DFT results

## Ge₂SiC [P6̄m2], at 6 GPa
hybrid DFT (HSE06) results
computed electronic band gap: 0.00 eV

## Al3As2Sb [I-4m2]
B3LYP results
computed electronic band gap: 2.45 eV

## LiSbSe₂, two-dimensional (2D) nanosheet
DFT (PBEsol) results
computed electronic band gap: 0.00 eV

## SnSiO4 [C2]
HSE06@PBE results
computed electronic band gap: 4.93 eV

## Al₃P₂As [Imm2], -1.5% uniaxial strain along [001]
GW (G0W0@PBE) results
computed electronic band gap: 2.10 eV

## CaCO₃ [Pnma]
HSE06@PBE results
computed electronic band gap: 7.02 eV

## CaTeO4 [P6222]
mBJ results
computed electronic band gap: 4.82 eV

## LuOCl [P4/nmm]
SCAN results
computed electronic band gap: 5.37 eV

## Li2TaNbO6 [R3], -2.4% biaxial strain in the (0001) plane
hybrid DFT (HSE06) results
computed electronic band gap: 5.08 eV

## β-SnF₂ [P2₁2₁2₁]
DFT (PBEsol) results
computed electronic band gap: 3.11 eV

## orthorhombic tridymite (SiO₂) [C222₁], +3% uniaxial strain along [010]
HSE06@PBE results
computed electronic band gap: 7.36 eV
lab value: unstrained SiO2 (phase not stated): band gap = 9.0 eV (300 K)

## Sn₂Ge₂STe₃ [Cm]
PBEsol0 results
computed electronic band gap: 1.37 eV

## HfSSe [P3m1], -3% uniaxial strain along [0001]
GW (G0W0@PBE) results
computed electronic band gap: 1.23 eV

## Ga₂AlAs₃ [Imm2]
HSE06@PBE results
computed electronic band gap: 1.75 eV

## CdZn₂SeTe₂ [Cm]
hybrid DFT (HSE06) results
computed electronic band gap: 1.66 eV

## Pt₂Ni₂Ga₃Al₃ [Pm]
DFT (LDA) results
computed electronic band gap: 0.00 eV

## CrSBr [Pmmn], +0.8% uniaxial strain along [001]
rSCAN results
computed electronic band gap: 0.66 eV
lab value: unstrained CrSBr (Pmmn): optical gap = 1.37 eV (20 K, exciton resonance from polarised reflectance)

## In₂PAs [P2₁3]
HSEsol results
computed electronic band gap: 0.00 eV

## Sc₄InN₅ [R3̄m], +0.8% biaxial strain in the (0001) plane
DFT (PBE) results
computed electronic band gap: 0.54 eV

## alpha-Li₃Sb
WC results
computed electronic band gap: 0.46 eV
lab value: band gap = 1.0 eV (α, Na3As type, thermal gap, approximate)

## HfZrCl₈ [P1̄], -3.6% biaxial strain in the (100) plane
HSE06@PBE results
computed electronic band gap: 5.07 eV

## Cu₂In₂SSe₃ [C2], +4.5% biaxial strain in the (100) plane
hybrid DFT (HSE06) results
remark: doubtful: the gap is so narrow that the bands may be crossed or inverted
computed electronic band gap: 0.14 eV
lab value: CuInS0.5Se1.5 (alloy, I-42d): band gap = 1.0 eV (film, spray pyrolysis)

## FeNbS₂Se₂ [P6̄m2]
DFT (PBEsol) results
computed electronic band gap: 0.00 eV

## double perovskite Ba2ScNbO6 [Fm-3m]
PBE0 results
computed electronic band gap: 4.89 eV

## Al₂O₃ [R3m]
PBE+D3 results
computed electronic band gap: 4.06 eV
lab value: Al2O3 (phase not stated): band gap = 8.7 eV (approximate value)

## AlZr₂NbO₈ [I4̄], -3% uniaxial strain along [001]
DFT (PBE) results
computed electronic band gap: 2.80 eV

## rutile HfO₂
HSE06@PBE results
computed electronic band gap: 5.85 eV
lab value: HfO2 (phase not stated): band gap = 5.68 eV

## ZrTiSn₂Te₈, two-dimensional (2D) nanosheet
hybrid DFT (HSE06) results
computed electronic band gap: 0.00 eV

## Te₂Nb₂O₉ [Fdd2]
DFT (PBEsol) results
computed electronic band gap: 2.81 eV

## TaC [P-6m2], on the lattice of TaN
DFT (PBEsol) results
computed electronic band gap: 0.00 eV

## In₃GaSb₂As₂ [P3m1]
PBE0 results
computed electronic band gap: 0.00 eV

## In2Ga3N5 [C2]
DFT (PBEsol) results
computed electronic band gap: 0.64 eV
lab value: In2Ga3N5 (alloy, P63mc): band gap = 2.05 eV (film, optical transmission)